Calculated properties

PBEsol+DMFT run on trigonal NiAg2Al3 intermetallic in P3m1 finished: largest long-lived d-shell local moment in the paramagnetic state = 0.081 μ_B, largest instantaneous d-shell moment m_inst = 0.955 μ_B, ratio of the quasiparticle effective mass to the band mass = 1.175
DFT (PBEsol) run on monoclinic PtAgRu6 intermetallic in P2/m finished: density of states within about 0.2 eV of the Fermi energy = 0.919 states/eV per atom, Voigt–Reuss–Hill shear modulus = 154.2 GPa, aggregate Young's modulus Y (VRH) = 392.5 GPa, Poisson's ratio (Voigt–Reuss–Hill average) = 0.273, polycrystalline P-wave velocity = 6.037 km/s, polycrystalline shear wave velocity = 3.375 km/s
hybrid DFT (HSE06) run on tetragonal copper chromium selenide Cu2CrSe4 in I-42m, ε_[001] = +2%, uniaxial finished: calculated band-gap energy = 0.87 eV
SOGGA run on Z-phase NbCrN, -0.8% equibiaxial strain in (100) finished: V/N = 10.7 Å³ per atom; vs measured: unstrained NbCrN (P4/nmm): volume 11.36 Å³/atom (diffraction)
r²SCAN+D3(BJ) run on HfZrTaTe6 in P3m1 finished: D_calc = 7.640 g/cc, mean nearest-neighbour distance = 2.856 Å, cell length a = 3.879 Å, c lattice constant = 20.28 Å, ⟨d⟩ from the Te site to its 3 NNs = 2.856 Å
DFT (r2SCAN) run on trigonal In2Al4As5Sb in P3m1, +1% equibiaxial strain in (0001), other strain components zero finished: reciprocal of the direction-averaged inverse hole effective mass = 0.258 m0, E_strain = 2.484 meV atom⁻¹, mean in-plane stress σ_∥ (positive = tensile) = 1.532 GPa
DFT (r2SCAN) run on orthorhombic cobalt nickel silicide CoNi3Si4 in Pmc21, -3% equibiaxial strain in (001) finished: largest Ni–ligand distance in the first coordination shell = 2.736 Å, perpendicular strain ε_⊥ along the (001) normal = 2.896 %
DFT (r2SCAN) run on orthorhombic niobium vanadium nitride NbVN2 in Pmm2 finished: V/N = 9.7 Å³ per atom
hybrid DFT (HSE06) run on orthorhombic ZrNbZn6 intermetallic in Amm2 finished: calculated band-gap energy = 0.00 eV
MS2 run on Li2InScSSe3 in P1 finished: calculated band-gap energy = 2.64 eV
DFT (r2SCAN) run on trigonal magnesium lead tin selenide MgPbSnSe3 in P3m1 finished: reciprocal of the direction-averaged inverse hole effective mass = 0.182 m0, Voigt–Reuss–Hill shear modulus = 29.33 GPa, aggregate Young's modulus Y (VRH) = 75.02 GPa, elastic constant C11 = 89.45 GPa, elastic constant C12 = 37.10 GPa
rev-vdW-DF2 run on trigonal hafnium ruthenium iodide HfRuI6 in P-31m (remark: doubtful) finished: reciprocal of the direction-averaged inverse hole effective mass = 6.604 m0